The point defect Se<sub>W</sub><sup>0</sup> (next to 2 S and 4 Se) in W<sub>3</sub>MoS<sub>3</sub>Se<sub>5</sub> (space group Pm, no. 6) (cell size N<sub>atoms</sub> = 24) was studied in PBE0 (remark: doubtful), where its computed maximum bandgap in the neighbourhood of the Fermi energy equals 0.721 eV.

Within DFT-r2SCAN, the point defect v<sub>V</sub><sup>0</sup> in TaVO<sub>5</sub> (space group P4/nmm, no. 129) (cell size N<sub>atoms</sub> = 28) is found to have a computed maximum bandgap in the neighbourhood of the Fermi energy of 0.517 eV and a computed E<sub>gap</sub> (HOMO-LUMO) of 0.401 eV.

cubic SrTiO3 (space group Pm-3m) was studied in optB88-vdW, where its computed maximum bandgap in the neighbourhood of the Fermi energy equals 1.786 eV and its computed E<sub>gap</sub> (HOMO-LUMO) equals 1.786 eV. Measurements on SrTiO3 (Pm-3m) find a band gap of 3.25 eV (perovskite, indirect).

The point defect Ir<sub>Si</sub> in Bi<sub>4</sub>Si<sub>3</sub>O<sub>12</sub> (bismuth orthosilicate) (space group I-43d, no. 220) (1 of 6 replaced) was studied in DFT-HSE06 (remark: doubtful), where its computed maximum bandgap in the neighbourhood of the Fermi energy equals 2.465 eV. In the lab, undoped Bi4Si3O12 (I-43d) shows an optical gap of 4.35 eV (single crystal, transmission cut-off wavelength).

Within DFT-HSE06, the point defect Cl<sub>F</sub> in Cs<sub>3</sub>H<sub>2</sub>F (space group I4/mmm, no. 139) (1 of 5 replaced) is found to have a computed maximum bandgap in the neighbourhood of the Fermi energy of 3.691 eV and a computed E<sub>gap</sub> (HOMO-LUMO) of 3.691 eV.

Within DFT-HSE06, the point defect V<sub>Sc</sub><sup>0</sup> (site 1 of 4) in Y<sub>3</sub>Sc<sub>4</sub>AlN<sub>8</sub> (space group P2, no. 3) (cell size N<sub>atoms</sub> = 32) (remark: doubtful: the cells may be in different spin or electronic states, so their differences needn't come from the stated change) is found to have a computed maximum bandgap in the neighbourhood of the Fermi energy of 1.360 eV and a computed E<sub>gap</sub> (HOMO-LUMO) of 0.000 eV.

A neutral O interstitial in Y2InAlN4 (space group Pm) (32-atom cell) was studied in DFT (LDA), where its computed maximum bandgap in the neighbourhood of the Fermi energy equals 1.083 eV and its computed E<sub>gap</sub> (HOMO-LUMO) equals 1.083 eV.

The point defect V<sub>S</sub><sup>0</sup> (next to 2 Cd and 2 Mg) in MgCd<sub>5</sub>S<sub>2</sub>Te<sub>4</sub> (space group Cm, no. 8) (cell size N<sub>atoms</sub> = 24) was studied in GW (G0W0 from r²SCAN), where its computed maximum bandgap in the neighbourhood of the Fermi energy equals 1.488 eV and its computed E<sub>gap</sub> (HOMO-LUMO) equals 1.488 eV.

Within DFT-PBEsol, Sb substituting for Mg in Mg2Cd3STe4 (space group Cm) (1 in 6) (remark: doubtful) is found to have a computed maximum bandgap in the neighbourhood of the Fermi energy of 0.622 eV.

The point defect V<sub>Mg</sub><sup>0</sup> (site 1 of 3) in Mg<sub>3</sub>CdZn<sub>3</sub>O<sub>7</sub> (space group Cm, no. 8) (cell size N<sub>atoms</sub> = 28) was studied in DFT-HSE06 (remark: doubtful), where its computed maximum bandgap in the neighbourhood of the Fermi energy equals 0.886 eV.

The point defect Pb<sub>i</sub><sup>0</sup> in MgPb<sub>2</sub>S<sub>2</sub>Se (space group I4/mmm, no. 139) (cell size N<sub>atoms</sub> = 30) was studied in LAK, where its computed maximum bandgap in the neighbourhood of the Fermi energy equals 0.730 eV and its computed E<sub>gap</sub> (HOMO-LUMO) equals 0.726 eV.

The point defect Li<sub>i</sub><sup>0</sup> in Ga<sub>4</sub>AlP<sub>4</sub>As (space group I-4, no. 82) (cell size N<sub>atoms</sub> = 30) was studied in DFT-PBEsol, where its computed maximum bandgap in the neighbourhood of the Fermi energy equals 1.351 eV and its computed E<sub>gap</sub> (HOMO-LUMO) equals 0.000 eV.

The point defect V<sub>H</sub><sup>0</sup> (site 3 of 5) in InNH<sub>5</sub>OF<sub>4</sub> (space group P-1, no. 2) (cell size N<sub>atoms</sub> = 24) was studied in DFT (LDA), where its computed maximum bandgap in the neighbourhood of the Fermi energy equals 2.829 eV and its computed E<sub>gap</sub> (HOMO-LUMO) equals 1.208 eV.

double perovskite Ba<sub>2</sub>ScSbO<sub>6</sub> was studied in DFT-HSE06, where its computed maximum bandgap in the neighbourhood of the Fermi energy equals 5.347 eV and its computed E<sub>gap</sub> (HOMO-LUMO) equals 5.347 eV. In experiments on Ba2ScSbO6 (Fm-3m), the band gap is 4.2 eV (powder, diffuse reflectance).

The point defect Pb<sub>Cu</sub> in NaCuMnSe<sub>2</sub> (space group Cm, no. 8) (1 of 6 replaced) was studied in DFT-HSE06, where its computed maximum bandgap in the neighbourhood of the Fermi energy equals 1.300 eV, its computed E<sub>gap</sub> (HOMO-LUMO) equals 1.300 eV, its net spin magnetization integrated over the cell equals 1 μ_B and its maximum atom-resolved spin moment equals 4.455 μ_B.

Within GW (G0W0 from r²SCAN), the point defect Hg<sub>Tl</sub> in CsTlTe (space group P3m1, no. 156) (1 of 9 replaced) (remark: doubtful) is found to have a computed maximum bandgap in the neighbourhood of the Fermi energy of 0.985 eV.

The point defect S<sub>I</sub> (2-fold site) in PoI<sub>4</sub> (polonium tetraiodide) (space group P-1, no. 2) (1 of 24 replaced) was studied in DD-r²SCANH (remark: doubtful), where its computed maximum bandgap in the neighbourhood of the Fermi energy equals 1.575 eV.

The point defect Au<sub>Ag</sub> (3-fold site) in Ag<sub>2</sub>BiO<sub>3</sub> (space group Pnn2, no. 34) (1 of 8 replaced) was studied in DFT-HSE06 (remark: doubtful), where its computed maximum bandgap in the neighbourhood of the Fermi energy equals 2.082 eV. When Ag2BiO3 (Pnn2) is measured, the optical gap is 1.25 eV (roughly, at an unstated temperature, by spectroscopic ellipsometry, on a polycrystal).

Within rVV10, Lu substituting for Hf in HfS3 (space group P21/m) (1 in 8) is found to have a computed maximum bandgap in the neighbourhood of the Fermi energy of 1.112 eV and a computed E<sub>gap</sub> (HOMO-LUMO) of 0.000 eV. In experiments on undoped HfS3 (ZrSe3 type, P21/m), the optical gap is 2.8 eV (optical absorption).

Within rev-vdW-DF2, the point defect V<sub>Rb</sub><sup>0</sup> in Rb<sub>2</sub>PdSe<sub>2</sub> (space group Immm, no. 71) (cell size N<sub>atoms</sub> = 35) is found to have a computed maximum bandgap in the neighbourhood of the Fermi energy of 0.828 eV and a computed E<sub>gap</sub> (HOMO-LUMO) of 0.000 eV.

Within DFT-HSE06, the point defect V<sub>Cr</sub><sup>0</sup> in Cr<sub>3</sub>GaTiSe<sub>8</sub> (space group R3m, no. 160) (cell size N<sub>atoms</sub> = 26) (remark: doubtful: the moment doesn't fit the electron count, so bands are partly filled on this k-mesh) is found to have a computed maximum bandgap in the neighbourhood of the Fermi energy of 0.455 eV, a computed E<sub>gap</sub> (HOMO-LUMO) of 0.000 eV, a net spin magnetization integrated over the cell of 12.75 μ_B and a maximum atom-resolved spin moment of 3.147 μ_B.

The point defect H<sub>i</sub><sup>0</sup> in Zr<sub>6</sub>CI<sub>12</sub> (space group R-3, no. 148) (cell size N<sub>atoms</sub> = 38) was studied in SCAN0 (remark: doubtful), where its computed maximum bandgap in the neighbourhood of the Fermi energy equals 1.371 eV and its computed E<sub>gap</sub> (HOMO-LUMO) equals 1.371 eV.

Within DFT-PBEsol, the point defect V<sub>O</sub><sup>0</sup> in NaRa<sub>2</sub>O<sub>6</sub>At (space group Fm-3m, no. 225) (cell size N<sub>atoms</sub> = 30) (remark: doubtful: the cell isn't fully relaxed) is found to have a computed maximum bandgap in the neighbourhood of the Fermi energy of 1.104 eV and a computed E<sub>gap</sub> (HOMO-LUMO) of 0.200 eV.

The point defect V<sub>S</sub><sup>0</sup> (site 1 of 2) in KAuHgS<sub>2</sub> (space group P-1, no. 2) (cell size N<sub>atoms</sub> = 30) was studied in DFT-HSE06, where its computed maximum bandgap in the neighbourhood of the Fermi energy equals 2.192 eV and its computed E<sub>gap</sub> (HOMO-LUMO) equals 2.192 eV.